compound & space group & system & method & theoretical band gap [eV] & experiment \\
\hline
Al3P2As & Imm2 & - & HSE06@PBE & 2.19 & - \\
B2 MgAg & Pm-3m & - & BLYP & 0.00 & band gap 0 eV (metallic, no gap) \\
HfZrSe$_{2}$Te$_{2}$ & P2/m & - & rev-vdW-DF2 & 0.00 & - \\
Zr$_{3}$CN & R-3 & +1.6% uniaxial strain parallel to [0001] & r²SCAN+SOC & 0.00 & - \\
ZnSnO3 & C2/m & -0.8% biaxial strain in the (100) plane & PBE & 0.62 & unstrained ZnSnO3 (R-3): band gap 3.7 eV (powder, optical absorption) \\
MnGaAlS$_{4}$ & - & 2D sheet, +4.5% in-plane uniaxial strain perpendicular to the shortest lattice vector, other dimensions fixed & PBE & 0.00 & - \\
K$_{2}$LaScTe$_{4}$ & C2/m & - & vdW-DF-cx & 1.09 & - \\
CsNbWO$_{6}$ & Imma & +1.5% equibiaxial strain in (100) & r²SCANh & 3.81 & unstrained CsNbWO6 (alloy, Fd-3m): band gap 3.5 eV (diffuse reflectance) \\